DFT results

Calculations on Y2AgAl3 [Cm, monoclinic] with r²SCAN yield a formation energy of -0.50 eV per atom.
In experiments on Cr2O3(H2O) (phase not stated), the formation enthalpy is -358 kcal/mol (298 K). With r²SCAN+U, we obtain for guyanaite (CrO(OH)) [Pmn2_1, orthorhombic] a formation energy of -1.92 eV per atom.
Experimentally, CdTiO3 (hexagonal, R-3) has a formation enthalpy of -1186.6 kJ/mol (298 K). With HSE06, we obtain for CdTiO3 [Pnma, orthorhombic] a formation energy of -2.35 eV per atom.
Calculations on Li2Sn2S3 [C2/m, monoclinic] with r²SCAN yield a formation energy of -0.89 eV per atom.
Calculations on CsLi2BS3 [Pnma, orthorhombic] with r²SCAN+rVV10 yield a formation energy of -1.25 eV per atom.
With rev-vdW-DF2, we obtain for PdS2Cl6 [P-1, triclinic] a formation energy of -0.43 eV per atom.
With r²SCAN, we obtain for Ga2Ge2O7 [P21/c] a formation energy of -1.89 eV per atom.
With rev-vdW-DF2, we obtain for Ta3WTe2S6 [Imm2] a formation energy of -0.84 eV per atom.
Calculations on ordered Mg0.5Hg0.5Se [Pmn2_1, orthorhombic] with r²SCAN yield a formation energy of -0.85 eV per atom.
Calculations on Ga2Te2Se [Cc, monoclinic] with r²SCAN+rVV10 yield a formation energy of -0.48 eV per atom.
Calculations on Hg2SeS [P-4m2] with r²SCAN yield a formation energy of -0.23 eV per atom.
In experiments on La2Zr2O7 (Fd-3m), the formation enthalpy is -4102 kJ/mol (powder, 298 K, high-temperature oxide melt drop solution calorimetry). Calculations on La2Zr2O7 [Fd-3m, cubic] with r²SCAN yield a formation energy of -3.81 eV per atom.
Calculations on Na2SnS2 [Pbcn, orthorhombic] with r²SCAN+rVV10 yield a formation energy of -1.02 eV per atom.
Calculations on ErNiSn [Pnma, orthorhombic] with r²SCAN yield a formation energy of -0.71 eV per atom.
Calculations on ordered Sn0.75Ge0.25 [P-4m2, tetragonal] with r²SCAN yield a formation energy of 0.04 eV per atom.
Calculations on Cu8Fe2O5(PO4)4 [C2, monoclinic] with r²SCAN+U yield a formation energy of -1.64 eV per atom.
With r²SCAN+rVV10, we obtain for ordered Mg0.5Cd0.25Zn0.25S [Pmn2_1, orthorhombic] a formation energy of -1.26 eV per atom.
Calculations on LiAg6F12 [R-3] with r²SCAN yield a formation energy of -1.47 eV per atom.
Calculations on AgIn3As2Te2 [P-4m2, tetragonal] with r²SCAN yield a formation energy of -0.37 eV per atom.
Experiment gives Mn2TiO4 (P4322) a formation enthalpy of -1750 kJ/mol (tetragonal, 298 K). With r²SCAN, we obtain for Mn2TiO4 [P4322] a formation energy of -2.56 eV per atom.
With r²SCAN, we obtain for CaAlGeH [P4/nmm, tetragonal] a formation energy of -0.54 eV per atom.
Calculations on Y5Sb4S [I4/m, tetragonal] with r²SCAN yield a formation energy of -1.55 eV per atom.
With r²SCAN, we obtain for CaBi2Se4 [R-3m, rhombohedral] a formation energy of -0.95 eV per atom.
With r²SCAN, we obtain for BaPd5Sn3 [Cmcm] a formation energy of -0.64 eV per atom.
With HSE06, we obtain for AgZn2AlTe4 [I-4, tetragonal] a formation energy of -0.55 eV per atom.
With r²SCAN, we obtain for Gd2AsO5 [P-1, triclinic] a formation energy of -2.84 eV per atom.
With B3LYP, we obtain for Cd4BeTe5 [I-4, tetragonal] a formation energy of -0.61 eV per atom.
With r²SCAN+rVV10, we obtain for ordered Cs1.5Na0.5S [P2_1/m, monoclinic] a formation energy of -1.28 eV per atom.
With r²SCAN+rVV10, we obtain for kesterite-type Cu2MgSnS4 a formation energy of -0.73 eV per atom.
With r²SCAN+rVV10, we obtain for CaGeTe2 [R-3m, rhombohedral] a formation energy of -0.90 eV per atom.
Calculations on GaBr2 [Pnna] with HSE06 yield a formation energy of -0.87 eV per atom.
Calculations on CaPrSi3 [P21/m] with r²SCAN yield a formation energy of -0.57 eV per atom.